Computed values

Within SCAN, LiO (space group P-6m2) is found to have a volume of 8 Å³/atom. Experimentally, LiO (P63/mmc) has a volume of 8.37 Å³/atom (diffraction).
tetragonal Ba₃InO₄F (space group I4/mcm) was studied in PBEsol, where its shear modulus (Hill average) equals 33.63 GPa, its Young's modulus (Hill average) equals 87.82 GPa, its elastic constant C11 equals 110.2 GPa, its elastic constant C12 equals 55.35 GPa and its elastic constant C13 equals 51.95 GPa.
Within HSE06, rhombohedral BeZn₄S₂Se₃ (space group R3m) is found to have a volume of 21 Å³/atom.
LiRhSe2 (space group P-3m1) was studied in r²SCAN, where its volume equals 18 Å³/atom.
orthorhombic zinc vanadium oxide (ZnV₂O₆) (space group Amm2) (ε_biax = +1% in the (001) plane) was studied in HSE06, where its theoretical smallest direct gap equals 3.379 eV. When unstrained ZnV2O6 (C2/m) is measured, the smallest direct gap is 2.6 eV (powder, diffuse reflectance).
BaPdZn2Ge (space group Imm2) (at 2 GPa) was studied in PET-MAD-S 1.6 (machine-learned potential), where its lowest optical phonon at the zone centre (negative if imaginary) equals 39.14 cm⁻¹.
Within PBEsol, rhombohedral rubidium indium lanthanum iodide (Rb₂InLaI₆) (space group R3) (external pressure of 1 GPa) is found to have a volume of 44 Å³/atom.
ZrCd2 (space group Fddd) was studied in SCAN, where its volume equals 22 Å³/atom.
Zr4AgGa (space group I422) was studied in r²SCAN, where its density equals 7.225 g/cm³, its mean distance to the nearest neighbour equals 2.822 Å, its lattice constant a equals 6.929 Å, its lattice constant c equals 5.194 Å and its mean distance from the Ag site to its 10 nearest neighbours equals 2.867 Å.
LiIrSe2 (space group P-3m1) was studied in PBEsol (remark: without LO-TO splitting), where its highest zone-center phonon frequency equals 325 cm-1.
trigonal sodium lithium cadmium oxide (NaLiCdO₂) (space group P3m1) (under biaxial strain of +3% in the (112̄0) plane, other dimensions fixed) was studied in r²SCAN, where its mean distance to the nearest neighbour equals 2.170 Å, its shortest distance from O to its first shell of neighbours equals 1.978 Å and its longest distance from O to its first shell of neighbours equals 2.484 Å.
Within PBEsol, tetragonal titanium antimonide (TiSb₂) (space group I4/mmm) is found to have a volume of 21 Å³/atom. Measurements on TiSb2 (I4/mcm) find a volume of 21.51 Å³/atom (293 K, diffraction).